formula	symmetry	case	method	result	observed
WBSe3	#160	-	HSE06+D3	computed energy gap 1.55 eV	-
CsRb(SH)(SeH)	#4	-	hybrid DFT (HSE06)	computed smallest direct gap 4.06 eV; computed SOC-corrected band gap 3.99 eV	-
K2Zr6C3O6	#162	-	DFT (r2SCAN)	E_form -2.32 eV per atom	-
CsHf4N5	P21/m	-	hybrid DFT (HSE06)	computed energy gap 0.00 eV	-
Zn4PSeSCl	I-4	(103) surface	DFT (r2SCAN)	surface energy γ 0.53 J/m²	-
Ti2Si3S	#63	-	DFT (r2SCAN)	mass per unit volume 4.02 g cm⁻³; formation energy with respect to competing phases 32 meV/atom; crystal binding energy relative to isolated atoms 5.17 eV per atom; N(EF) 0.20 per eV per atom	-
Co3Ir2Ga4Al2	#164	(01-11) surface plane, spin-paired calculation	DFT (PBEsol)	work function Φ 4.64 eV	-
Cs2Nb40Sb11Te4I2	Imm2	-	r2SCAN+rVV10	⟨γ⟩_Wulff 0.35 J/m²; area fraction of the dominant facet family in the Wulff shape 87 %; flatness of the equilibrium crystal shape 11.88; degree of elongation of the equilibrium particle shape 1; Wulff shape sphericity Ψ 0.40	-
YThN2	#166	-	DFT (r2SCAN)	bulk modulus B 171 GPa	-
Ti2MoBe	#123	-	DFT (r2SCAN)	bulk modulus B 137 GPa	-
π-gadolinium borate	#15	-	DFT (r2SCAN)	mass per unit volume 6.34 g cm⁻³; formation energy with respect to competing phases -76 meV/atom; crystal binding energy relative to isolated atoms 7.06 eV per atom	-
Co3CuGa4	#123	(001) surface plane	RPBE	RPBE adsorption energy of H -0.12 eV	-
RbLiY2Ge2S6	#11	-	r2SCAN+rVV10	E_form -1.48 eV per atom	-
AgAl4	R-3m	(0001) surface	DFT (r2SCAN)	surface energy γ 0.98 J/m²	-
Hg3Bi2Sb2	#166	-	the RPA on formation and cohesion (on r2SCAN's orbitals)	ACFDT-RPA formation energy 0.04 eV per atom; cohesive energy in the random-phase approximation 1.63 eV per atom	-
V4ZnSi7	C2/c	-	DFT (r2SCAN)	average energy of a set of vacancies 2.00 eV	-
MnCo4Al5	#83	-	DFT (r2SCAN)	mean atomic volume 11.9 Å^3/atom	-
pyrite iridium dioxide	-	(100) surface plane	RPA, on RPBE's structures	hydrogen adsorption energy in the random phase approximation -0.87 eV	-
GaAlSe3	#9	-	r2SCAN+rVV10	computed energy gap 1.46 eV	-
RbScO2	#19	-	DFT (r2SCAN)	mean atomic volume 18.8 Å^3/atom	RbScO2 (P63/mmc): volume 14.63 Å³/atom (diffraction)
CdBeTe2	#122	H_i defect	the study of a defect (r2SCAN+rVV10, against HSE06's band edges)	defect formation energy E_f (EF at midgap, most favorable chemical potentials) 1.70 eV	-
Na2ThMoO6	#33	neutral V_O defect	DFT (r2SCAN)	vacancy-induced Δμ_tot 0.00 Bohr magnetons	-
K8HC15O(OH)7	#2	-	r2SCAN+rVV10	magnetization M 0.00 Bohr magnetons per atom	-
Cd6ZnSb2Te4	#14	-	r2SCAN+rVV10	mass per unit volume 6.01 g cm⁻³; formation energy with respect to competing phases 20 meV/atom; crystal binding energy relative to isolated atoms 2.27 eV per atom	-